| Formula | Symmetry | Functional | Result | expt. |
|---|---|---|---|---|
| rhombohedral ordered SnTe0.5Se0.5 | R3m, No. 160 | Boltzmann equation in r²SCAN+rVV10 | coherence fraction κC/(κP + κC) at 300 K from r2SCAN BTE calculations 21.44 %; lattice thermal conductivity anisotropy ratio κ_max/κ_min at 300 K (BTE, r2SCAN) 1.13; smallest eigenvalue of the κL tensor at 300 K (r2SCAN-BTE) 1.19 W m⁻¹ K⁻¹; average phonon linewidth-to-frequency ratio at 300 K from the Boltzmann transport equation with r2SCAN 5.77 %; Tr(κL)/3 at 300 K from DFT (r2SCAN) and the Boltzmann transport equation 1.29 W m⁻¹ K⁻¹ | - |
| monoclinic AgAuAs2Te2 | P21, No. 4 | Boltzmann equation in r²SCAN+rVV10 | coherence fraction κC/(κP + κC) at 300 K from r2SCAN BTE calculations 6.60 %; average phonon linewidth-to-frequency ratio at 300 K from the Boltzmann transport equation with r2SCAN 2.61 % | - |
| y-Y2Si2O7 | - | Boltzmann equation in r²SCAN | coherence fraction κC/(κP + κC) at 300 K from r2SCAN BTE calculations 4.64 %; r2SCAN anisotropy ratio (max/min) of the lattice thermal conductivity κL at 300 K 1.2; lowest directional κL at 300 K (r2SCAN) 6.99 W m⁻¹ K⁻¹; r2SCAN average phonon linewidth-to-frequency ratio at 300 K 1.5 %; Tr(κL)/3 at 300 K from DFT (r2SCAN) and the Boltzmann transport equation 7.44 W m⁻¹ K⁻¹ | Y2Si2O7 (C2/m): thermal conductivity 6.3 W/(m K) (polycrystal, 295 K, steady-state thermoreflectance) |
| ternary skutterudite Ge3Ir2Se3 | R-3, No. 148 | Boltzmann equation in r²SCAN | coherence fraction κC/(κP + κC) at 300 K from r2SCAN BTE calculations 2.22 %; lattice thermal conductivity anisotropy ratio κ_max/κ_min at 300 K (BTE, r2SCAN) 1.06; smallest eigenvalue of the κL tensor at 300 K (r2SCAN-BTE) 9.37 W m⁻¹ K⁻¹; average phonon linewidth-to-frequency ratio at 300 K from the Boltzmann transport equation with r2SCAN 0.35 %; Tr(κL)/3 at 300 K from DFT (r2SCAN) and the Boltzmann transport equation 9.76 W m⁻¹ K⁻¹ | - |
| triclinic CsScBr4 | P-1, No. 2 | Boltzmann equation in r²SCAN | coherence fraction κC/(κP + κC) at 300 K from r2SCAN BTE calculations 34.56 %; lattice thermal conductivity anisotropy ratio κ_max/κ_min at 300 K (BTE, r2SCAN) 2.69; smallest eigenvalue of the κL tensor at 300 K (r2SCAN-BTE) 0.18 W m⁻¹ K⁻¹; average phonon linewidth-to-frequency ratio at 300 K from the Boltzmann transport equation with r2SCAN 7.03 %; average κL (r2SCAN, 300 K) 0.32 W m⁻¹ K⁻¹ | - |
| orthorhombic CdP2 | Pna21, No. 33 | Boltzmann equation in r²SCAN | coherence fraction κC/(κP + κC) at 300 K from r2SCAN BTE calculations 0.56 %; lattice thermal conductivity anisotropy ratio κ_max/κ_min at 300 K (BTE, r2SCAN) 1.15; smallest eigenvalue of the κL tensor at 300 K (r2SCAN-BTE) 8.75 W m⁻¹ K⁻¹; average phonon linewidth-to-frequency ratio at 300 K from the Boltzmann transport equation with r2SCAN 1.06 %; Tr(κL)/3 at 300 K from DFT (r2SCAN) and the Boltzmann transport equation 9.23 W m⁻¹ K⁻¹ | CdP2 (P43212): thermal conductivity 15 W/(m K) (single crystal, 300 K) |
| orthorhombic Sr2SiO4 | Pnma, No. 62 | Boltzmann equation in r²SCAN | coherence fraction κC/(κP + κC) at 300 K from r2SCAN BTE calculations 7.00 %; lattice thermal conductivity anisotropy ratio κ_max/κ_min at 300 K (BTE, r2SCAN) 1.46; smallest eigenvalue of the κL tensor at 300 K (r2SCAN-BTE) 3.01 W m⁻¹ K⁻¹; r2SCAN average phonon linewidth-to-frequency ratio at 300 K 1.9 %; average κL (r2SCAN, 300 K) 3.88 W m⁻¹ K⁻¹ | - |
| monoclinic In4Te2S | P2/m, No. 10 | Boltzmann equation in r²SCAN+rVV10 | coherence fraction κC/(κP + κC) at 300 K from r2SCAN BTE calculations 31.00 %; lattice thermal conductivity anisotropy ratio κ_max/κ_min at 300 K (BTE, r2SCAN) 2.29; smallest eigenvalue of the κL tensor at 300 K (r2SCAN-BTE) 0.25 W m⁻¹ K⁻¹; average phonon linewidth-to-frequency ratio at 300 K from the Boltzmann transport equation with r2SCAN 5.20 %; Tr(κL)/3 at 300 K from DFT (r2SCAN) and the Boltzmann transport equation 0.40 W m⁻¹ K⁻¹ | - |
| hexagonal TaPtAl | P63/mmc, No. 194 | Boltzmann equation in r²SCAN | coherence fraction κC/(κP + κC) at 300 K from r2SCAN BTE calculations 1.02 %; average phonon linewidth-to-frequency ratio at 300 K from the Boltzmann transport equation with r2SCAN 1.42 % | - |
| cubic Zn2Ge3O8 | P4332, No. 212 | Boltzmann equation in r²SCAN | coherence fraction κC/(κP + κC) at 300 K from r2SCAN BTE calculations 4.65 %; lattice thermal conductivity anisotropy ratio κ_max/κ_min at 300 K (BTE, r2SCAN) 1.00; smallest eigenvalue of the κL tensor at 300 K (r2SCAN-BTE) 10.97 W m⁻¹ K⁻¹; average phonon linewidth-to-frequency ratio at 300 K from the Boltzmann transport equation with r2SCAN 1.44 %; average κL (r2SCAN, 300 K) 11.0 W m⁻¹ K⁻¹ | - |
| ZrCoBi | F-43m | Boltzmann equation in r²SCAN | coherence fraction κC/(κP + κC) at 300 K from r2SCAN BTE calculations 0.48 %; lattice thermal conductivity anisotropy ratio κ_max/κ_min at 300 K (BTE, r2SCAN) 1.00; smallest eigenvalue of the κL tensor at 300 K (r2SCAN-BTE) 17.20 W m⁻¹ K⁻¹; average phonon linewidth-to-frequency ratio at 300 K from the Boltzmann transport equation with r2SCAN 0.50 %; Tr(κL)/3 at 300 K from DFT (r2SCAN) and the Boltzmann transport equation 17.20 W m⁻¹ K⁻¹ | thermal conductivity 9 W/(m K) (polycrystal, 295 K, less the electrons' part) |
| MgCo2O4 | P2/m | Boltzmann equation in r²SCAN | coherence fraction κC/(κP + κC) at 300 K from r2SCAN BTE calculations 0.70 %; lattice thermal conductivity anisotropy ratio κ_max/κ_min at 300 K (BTE, r2SCAN) 3.74; smallest eigenvalue of the κL tensor at 300 K (r2SCAN-BTE) 12.94 W m⁻¹ K⁻¹; average phonon linewidth-to-frequency ratio at 300 K from the Boltzmann transport equation with r2SCAN 0.74 %; Tr(κL)/3 at 300 K from DFT (r2SCAN) and the Boltzmann transport equation 32.46 W m⁻¹ K⁻¹ | - |
| orthorhombic Bi2SeS2 | Pnma, No. 62 | Boltzmann equation in r²SCAN+rVV10 | coherence fraction κC/(κP + κC) at 300 K from r2SCAN BTE calculations 14.90 %; average phonon linewidth-to-frequency ratio at 300 K from the Boltzmann transport equation with r2SCAN 4.07 %; Tr(κL)/3 at 300 K from DFT (r2SCAN) and the Boltzmann transport equation 1.21 W m⁻¹ K⁻¹ | thermal conductivity 0.87 W/(m K) (polycrystal, 99% dense, 295 K, less the electrons' part, laser flash) |
| hexagonal LiAlW2Si3N8 | P63/mmc, No. 194 | Boltzmann equation in r²SCAN | coherence fraction κC/(κP + κC) at 300 K from r2SCAN BTE calculations 1.50 %; lattice thermal conductivity anisotropy ratio κ_max/κ_min at 300 K (BTE, r2SCAN) 16.71; smallest eigenvalue of the κL tensor at 300 K (r2SCAN-BTE) 5.85 W m⁻¹ K⁻¹; average phonon linewidth-to-frequency ratio at 300 K from the Boltzmann transport equation with r2SCAN 0.59 %; average κL (r2SCAN, 300 K) 67.1 W m⁻¹ K⁻¹ | - |
| rhombohedral Mg3MoO6 | R3, No. 146 | Boltzmann equation in r²SCAN | coherence fraction κC/(κP + κC) at 300 K from r2SCAN BTE calculations 7.01 %; lattice thermal conductivity anisotropy ratio κ_max/κ_min at 300 K (BTE, r2SCAN) 1.10; smallest eigenvalue of the κL tensor at 300 K (r2SCAN-BTE) 6.13 W m⁻¹ K⁻¹; average phonon linewidth-to-frequency ratio at 300 K from the Boltzmann transport equation with r2SCAN 2.00 %; Tr(κL)/3 at 300 K from DFT (r2SCAN) and the Boltzmann transport equation 6.53 W m⁻¹ K⁻¹ | - |
| Zr2Co2SnTe | R3m | Boltzmann equation in r²SCAN+rVV10 | coherence fraction κC/(κP + κC) at 300 K from r2SCAN BTE calculations 1.03 %; lattice thermal conductivity anisotropy ratio κ_max/κ_min at 300 K (BTE, r2SCAN) 1.05; smallest eigenvalue of the κL tensor at 300 K (r2SCAN-BTE) 16.53 W m⁻¹ K⁻¹; average phonon linewidth-to-frequency ratio at 300 K from the Boltzmann transport equation with r2SCAN 0.49 %; isotropically averaged lattice contribution to the thermal conductivity at 300 K (vdW-corrected r2SCAN) 16.8 W m⁻¹ K⁻¹ | - |
| monoclinic Cd2Sn2SbP3 | C2, No. 5 | Boltzmann equation in r²SCAN+rVV10 | coherence fraction κC/(κP + κC) at 300 K from r2SCAN BTE calculations 0.55 %; r2SCAN+rVV10 anisotropy ratio (max/min) of the lattice thermal conductivity at 300 K 1.2; κ_lat along the lowest-conductivity axis (T = 300 K, r2SCAN+rVV10) 7.62 W m⁻¹ K⁻¹; mean relative phonon linewidth at 300 K (dispersion-corrected r2SCAN) 0.8 %; Tr(κL)/3 at 300 K from DFT (r2SCAN) and the Boltzmann transport equation 8.38 W m⁻¹ K⁻¹ | - |
| orthorhombic RuSi2 | Cmce, No. 64 | Boltzmann equation in r²SCAN | coherence fraction κC/(κP + κC) at 300 K from r2SCAN BTE calculations 2.00 %; lattice thermal conductivity anisotropy ratio κ_max/κ_min at 300 K (BTE, r2SCAN) 1.14; smallest eigenvalue of the κL tensor at 300 K (r2SCAN-BTE) 18.79 W m⁻¹ K⁻¹; average phonon linewidth-to-frequency ratio at 300 K from the Boltzmann transport equation with r2SCAN 0.40 %; average κL (r2SCAN, 300 K) 19.9 W m⁻¹ K⁻¹ | - |
| InGa4N5 | Cmc21 | Boltzmann equation in r²SCAN | coherence fraction κC/(κP + κC) at 300 K from r2SCAN BTE calculations 0.33 %; lattice thermal conductivity anisotropy ratio κ_max/κ_min at 300 K (BTE, r2SCAN) 1.56; smallest eigenvalue of the κL tensor at 300 K (r2SCAN-BTE) 53.59 W m⁻¹ K⁻¹; average phonon linewidth-to-frequency ratio at 300 K from the Boltzmann transport equation with r2SCAN 0.23 %; average κL (r2SCAN, 300 K) 70.5 W m⁻¹ K⁻¹ | InGa4N5 (alloy, P63mc): thermal conductivity 4.7 W/(m K) (film, doped, 125 nm, along c, 295 K, time-domain thermoreflectance) |
| BiInSe3 | R3m | Boltzmann equation in r²SCAN+rVV10 | coherence fraction κC/(κP + κC) at 300 K from r2SCAN BTE calculations 13.11 %; lattice thermal conductivity anisotropy ratio κ_max/κ_min at 300 K (BTE, r2SCAN) 2.62; smallest eigenvalue of the κL tensor at 300 K (r2SCAN-BTE) 0.47 W m⁻¹ K⁻¹; average phonon linewidth-to-frequency ratio at 300 K from the Boltzmann transport equation with r2SCAN 4.99 %; Tr(κL)/3 at 300 K from DFT (r2SCAN) and the Boltzmann transport equation 0.97 W m⁻¹ K⁻¹ | - |
| hexagonal LuCuO2 | P63/mmc, No. 194 | Boltzmann equation in r²SCAN | coherence fraction κC/(κP + κC) at 300 K from r2SCAN BTE calculations 3.08 %; lattice thermal conductivity anisotropy ratio κ_max/κ_min at 300 K (BTE, r2SCAN) 1.34; lowest directional κL at 300 K (r2SCAN) 17.8 W m⁻¹ K⁻¹; average phonon linewidth-to-frequency ratio at 300 K from the Boltzmann transport equation with r2SCAN 1.51 %; Tr(κL)/3 at 300 K from DFT (r2SCAN) and the Boltzmann transport equation 19.86 W m⁻¹ K⁻¹ | - |
| triclinic ordered HgAs0.75P1.25 | P1, No. 1 | Boltzmann equation in r²SCAN+rVV10 | coherence fraction κC/(κP + κC) at 300 K from r2SCAN BTE calculations 3.13 %; lattice thermal conductivity anisotropy ratio κ_max/κ_min at 300 K (BTE, r2SCAN) 1.46; smallest eigenvalue of the κL tensor at 300 K (r2SCAN-BTE) 1.39 W m⁻¹ K⁻¹; average phonon linewidth-to-frequency ratio at 300 K from the Boltzmann transport equation with r2SCAN 1.25 %; Tr(κL)/3 at 300 K from DFT (r2SCAN) and the Boltzmann transport equation 1.62 W m⁻¹ K⁻¹ | - |
| tetragonal Na2MgSi | P4/nmm, No. 129 | Boltzmann equation in r²SCAN+rVV10 | coherence fraction κC/(κP + κC) at 300 K from r2SCAN BTE calculations 15.68 %; lattice thermal conductivity anisotropy ratio κ_max/κ_min at 300 K (BTE, r2SCAN) 1.28; smallest eigenvalue of the κL tensor at 300 K (r2SCAN-BTE) 1.67 W m⁻¹ K⁻¹; average phonon linewidth-to-frequency ratio at 300 K from the Boltzmann transport equation with r2SCAN 3.69 %; Tr(κL)/3 at 300 K from DFT (r2SCAN) and the Boltzmann transport equation 1.98 W m⁻¹ K⁻¹ | - |
| monoclinic Al2Si2O7 | P21/c, No. 14 | Boltzmann equation in r²SCAN | coherence fraction κC/(κP + κC) at 300 K from r2SCAN BTE calculations 2.72 %; lattice thermal conductivity anisotropy ratio κ_max/κ_min at 300 K (BTE, r2SCAN) 1.27; lowest directional κL at 300 K (r2SCAN) 16.9 W m⁻¹ K⁻¹; average phonon linewidth-to-frequency ratio at 300 K from the Boltzmann transport equation with r2SCAN 0.97 %; Tr(κL)/3 at 300 K from DFT (r2SCAN) and the Boltzmann transport equation 19.08 W m⁻¹ K⁻¹ | - |